Within DFT (r2SCAN), Ac₃Sb₂S₂ [I2₁3] is found to have a degree of current spin polarization (negative when minority-spin dominated) of 2 %, an ωp,min over all directions of 2.18 eV, a highest Drude plasma frequency along any direction of 2.18 eV, a bulk resistivity times mean free path, ρ0λ of 39.4 10⁻¹⁶ Ω m², a resistivity times electron mean free path along the axis where the product is smallest of 39.4 10⁻¹⁶ Ω m² and a resistivity scaling figure of merit ρ0 × λ (worst axis) of 39.4 10⁻¹⁶ Ω m².

Within DFT (r2SCAN), TaWC₂ [Imm2] is found to have a mean atomic volume of 10.9 Å3/atom.

Within r²SCAN+rVV10, Zn₂TeS [Cm] is found to have a computed Eg of 1.63 eV. When ZnS0.5Te0.5 (alloy) is measured, the band gap is 2.36 eV.

Y₂Zr₃O₉ [P1̄] was studied in DFT (r2SCAN), where its high-frequency dielectric constant equals 4.53, its lowest zone-center optical phonon frequency equals 57 cm⁻¹, its wavenumber of the highest vibrational mode at the Brillouin zone center with TO–LO splitting equals 825 cm⁻¹ and its mean infrared-active phonon frequency equals 88 cm⁻¹.

Within DFT (r2SCAN), Ba3LaAlGeO8 [P21] is found to have a ΔHf of -3.05 eV atom⁻¹.

The (0 0 1) facet of Cs₇Ag₄ [C2/m] was studied in DFT (PBEsol), where its surface energy γ equals 0.05 J m⁻².

In₂Al₂GeTe₄ [C2] (temperature: 600, bands: hse06, carriers: electrons, doping: 19) was studied in r²SCAN's bands fitted to HSE06's (with spin-orbit coupling), where its band gap used in the calculation (HSE06 with spin-orbit coupling) equals 1.74 eV.

Cu₂Al₂Te₃Se [C2] was studied in DD-r²SCANH with spin-orbit coupling, where its computed Eg equals 2.04 eV.

BiGeTe₃ [P3̄1m] was studied in hybrid DFT (HSE06), where its computed Eg equals 0.75 eV.

Within the Bethe-Salpeter equation (on r²SCAN's bands), Ca7Ge4Cl28 [P-1] is found to have an Eb^BSE (lowest singlet exciton) of 1.979 eV, an exciton singlet–triplet splitting of 858.3 meV, a f_osc (first bright exciton, optimal polarization) of 0.9 per nm³, a total oscillator strength of the first bright excitonic transition of 0.31 per nm³, an offset above S1 of the lowest singlet exciton that is not optically dark of 41 meV and a splitting between the lowest singlet and the lowest bright exciton of 93 meV.

Within hybrid DFT (HSE06), GaAl₄P₅ [Cmc2₁] is found to have a computed minimum direct energy gap of 2.88 eV.

Within r²SCAN+DMFT at 600 K with no U on the anions, Hf₂Ti₂N₃ [C2/m] is found to have a ratio of DMFT to DFT optical spectral weight up to 0.5 eV of 101 %, a DMFT-calculated visible light transmission (VLT) through a 10 nm metal layer of 25 %, a solar-weighted absorptance of a smooth, flat surface from dynamical mean-field theory of 44 %, an α_DMFT(λ = 5000 nm) of 33.5 per μm, a DMFT reflectance at 5000 nm of 90 % and a paramagnetic gap from the DMFT optics calculation of 0.0 eV.

La3GaPo6 [Cmc21] (temperature: 300) was studied in Boltzmann equation in PET-MAD, on a structure that the potential relaxed and DFT didn't, where its direction-averaged lattice thermal conductivity at room temperature from the phonon BTE with a machine-learning interatomic potential equals 1.00 W/m·K, its largest principal value of the lattice thermal conductivity tensor at room temperature (machine learning interatomic potential, phonon BTE) equals 1.11 W/m·K, its MLIP-BTE phonon thermal conductivity at room temperature, minimised over all directions equals 0.89 W/m·K, its κL,max/κL,min at room temperature (MLIP, BTE) equals 1.25, its isotopically pure mean κL at room temperature (MLIP, BTE) equals 1.00 W/m·K and its avg. phonon linewidth/frequency (300 K, BTE, ML potential) equals 2.00 %.

Within r²SCAN+U+rVV10, VOF [P2₁/m] is found to have a computed minimum direct energy gap of 1.29 eV.

Within DFT (r2SCAN), the (001) surface of Pb4Sn2TaAsO13 [P21] is found to have a surface energy γ of 0.64 J m⁻².

Ac₂Sn₂O₇ [Fd3̄m] was studied in DFT (r2SCAN), where its magnetization M equals 0.00 Bohr magnetons per atom.

Ba₄YBi₂TaO₁₂ [R3] was studied in hybrid DFT (HSE06), where its computed Eg equals 2.47 eV.

Within DFT (r2SCAN), LaMo2Si2C [P4/mmm] is found to have an elastic shear modulus of 109 GPa and an elastic modulus of 270 GPa.

Within DFT (r2SCAN), the (001) surface of KCo2Ge2 [I4/mmm] is found to have a surface energy γ of 0.41 J m⁻².

Within hybrid DFT (HSE06), GdBiV₂O₈ [I4̄m2] is found to have a computed minimum direct energy gap of 4.48 eV. In experiments on GdBiV2O8 (alloy, I41/amd), the band gap is 2.6 eV (diffuse reflectance).

delafossite CuInO2 [R-3m] was studied in r²SCAN+U+rVV10, where its magnetization M equals 0.00 Bohr magnetons per atom.

Zn₃Te₂S [Cc] was studied in r²SCANh, of the electrons alone, at long wavelengths, where its birefringence equals 0.011 and its refraction index equals 2.603.

Within r²SCAN's bands fitted to HSE06's (with spin-orbit coupling), InGaTe2 [R3m] (temperature: 600, bands: hse06, carriers: electrons, doping: 19) is found to have a band gap used in the calculation (HSE06 with spin-orbit coupling) of 0.47 eV.

Within r²SCAN+U, Ni2MnO4 [Cmmm] is found to have a largest local moment of 2.67 μB, a μ0M of 0.49 T and a lowest energy among non-FM spin configurations, referenced to FM of -73 meV per magnetic atom.